Compound; Space group; Case; Method; Result; measured
YHf; P4/nmm, No. 129; -; r2SCAN+D4; volume per atom 27.0 Å3/atom; -
CaSn4Se5; I4/m, No. 87; -; r2SCAN+rVV10; volume per atom 26.8 Å3/atom; -
Zn2MnF6; C2/m, No. 12; -; r2SCANh; "calculated minimum vertical gap between the valence and conduction bands 3.78 eV; ρ 4.42 g cm⁻³; ΔE vs. competing phases 37 meV/atom"; -
calcite-type GaBO3; -; -; r2SCAN; volume per atom 8.6 Å3/atom; volume = 8.53 Å³/atom (100 K, diffraction)
FeCo2Ni; Fm-3m, No. 225; -; r2SCAN; "largest atom-resolved magnetic moment 2.94 μB; saturation magnetization 1.87 T; abs(P(EF)) 59 %; energy gain of the FM state over the most stable alternative spin configuration 197 meV per magnetic atom"; -
BaZn2Sb2; Pnma; -; HSE06+D3; calculated band gap 0.32 eV; -
ZnBeP2ON4; Cmc2_1, No. 36; -; r2SCAN; formation energy per atom -0.97 eV per atom; -
Y4GaSe3; I4/mmm; (100) surface; r2SCAN; vacuum work function 3.11 eV; -